Computed values

Q: What does DFT-PBE give for Sc2BiTiO6 (R3)?
A: The average volume per atom is 13 Å^3/atom.

Q: What does DFT-PBEsol give for NbZrO4 (P-4m2)?
A: The average volume per atom is 11 Å^3/atom.

Q: What does PET-MAD-S 1.6 (machine-learned potential) give for NbHfPb2O6 (P4/mmm) ((001) biaxial strain, ε = +1.5%)?
A: The average volume per atom is 14 Å^3/atom.

Q: What does SevenNet-0 (machine-learned potential) give for Cr2Ti4CN (P-3m1)?
A: The average volume per atom is 12 Å^3/atom.

Q: What does DFT-PBEsol give for Ti3Sr2BaO9 (P4/mmm)?
A: The average volume per atom is 12 Å^3/atom.

Q: What does DFT-PBEsol give for MnCoSi (P63/mmc)?
A: The average volume per atom is 11 Å^3/atom.
Experiment gives MnCoSi (Pnma) a volume of 12.27 Å³/atom (diffraction).

Q: What does MACE-MPA-0 (machine-learned potential) give for Cu2Co (C2/m)?
A: The average volume per atom is 12 Å^3/atom.

Q: What does DFT (r2SCAN) give for ZnMgS2 (P4/mmm)?
A: The average volume per atom is 17 Å^3/atom.

Task: estimate the SCAN result for MoNb (Cmmm) ((100) biaxial strain, ε = +3%).
Answer: average volume per atom 17 Å^3/atom

Task: estimate the GFN1-xTB (tight binding) result for Al4PAs3 (Pmm2).
Answer: average volume per atom 22 Å^3/atom

Q: What does DFT (r2SCAN) give for CdBa (Pm-3m)?
A: The average volume per atom is 38 Å^3/atom.

Task: estimate the DFT-PBEsol result for NbTaO5 (P2/m).
Answer: average volume per atom 17 Å^3/atom

Q: What does SevenNet-0 (machine-learned potential) give for ideal beta-cristobalite GeO2?
A: The average volume per atom is 21 Å^3/atom.
In the lab, GeO2 (P42/mnm) shows a volume of 9.26 Å³/atom (diffraction).

Task: estimate the DFT (r2SCAN) result for SnScSe2I (I-4m2).
Answer: average volume per atom 33 Å^3/atom

Task: estimate the PBE+D3(BJ) result for β-NaS.
Answer: average volume per atom 21 Å^3/atom
As measured, NaS (R-3m) has a volume of 26.23 Å³/atom (diffraction).

Q: What does MACE-MPA-0 (machine-learned potential) give for NbBiPb2O6 (Amm2) ((010) biaxial strain, ε = -1%)?
A: The average volume per atom is 17 Å^3/atom.

Task: estimate the PET-OMAD-S (machine-learned potential) result for BiGaO3 (R3c) (-2.25% biaxial strain in the (0001) plane).
Answer: average volume per atom 12 Å^3/atom

Q: What does DFT (r2SCAN) give for Zn3Hg3S5Te (P3m1)?
A: The average volume per atom is 24 Å^3/atom.

Task: estimate the MACE-MPA-0 (machine-learned potential) result for WHfO4 (P4/mmm).
Answer: average volume per atom 11 Å^3/atom

Task: estimate the PET-OMat-S (machine-learned potential) result for BeHgS2 (P3m1).
Answer: average volume per atom 20 Å^3/atom

Task: estimate the DFT (LDA) result for 3R-CaSi2 (relaxed from R-3m polymorph 1).
Answer: average volume per atom 21 Å^3/atom
Experimentally, CaSi2 (P-3m1) has a volume of 22.25 Å³/atom (diffraction).

Task: estimate the CHGNet 0.3.0 (machine-learned potential) result for tetragonal NbNaO3 (P4/mbm).
Answer: average volume per atom 12 Å^3/atom
In the lab, NbNaO3 (Pbcm) shows a volume of 11.88 Å³/atom (diffraction).

Q: What does MACE-MPA-0 (machine-learned potential) give for BiSbO4 (Cmmm) ((001) biaxial strain, ε = +0.8%)?
A: The average volume per atom is 15 Å^3/atom.
As measured, unstrained BiSbO4 (C2/c) has a volume of 12.86 Å³/atom (293 K, diffraction).

Task: estimate the PET-MAD-S 1.6 (machine-learned potential) result for NbTi2Zr2N5 (C2/m) ((001) biaxial strain, ε = -1%).
Answer: average volume per atom 11 Å^3/atom

Task: estimate the GFN1-xTB (tight binding) result for wurtzite SiGe (under uniaxial strain of -2.4% in the [11-20] direction).
Answer: average volume per atom 23 Å^3/atom

Q: What does DFT-PBEsol give for GaInO3 (C2/m) (under 4 GPa pressure)?
A: The average volume per atom is 11 Å^3/atom.
When GaInO3 (P63/mmc) at ambient pressure is measured, the volume is 11.42 Å³/atom (diffraction).

Q: What does DFT-PBEsol give for SnCdGe2N4 (Cm)?
A: The average volume per atom is 13 Å^3/atom.

Q: What does PET-OMat-S (machine-learned potential) give for LaHg2 (P6/mmm) (-3% biaxial strain in the (0001) plane)?
A: The average volume per atom is 27 Å^3/atom.
Experimentally, unstrained LaHg2 (P6/mmm) has a volume of 25.83 Å³/atom (diffraction).

Q: What does PET-OMat-S (machine-learned potential) give for GaInPSb (R3m)?
A: The average volume per atom is 28 Å^3/atom.

Q: What does SevenNet-l3i5 (machine-learned potential) give for AlGaIn2N4 (Cm)?
A: The average volume per atom is 13 Å^3/atom.

Q: What does DFT (LDA) give for TiSr2N2F2 (I4/mmm) (under 10 GPa pressure)?
A: The average volume per atom is 13 Å^3/atom.

Q: What does revPBE give for Ga2Al3Sb2As3 (R3m)?
A: The average volume per atom is 27 Å^3/atom.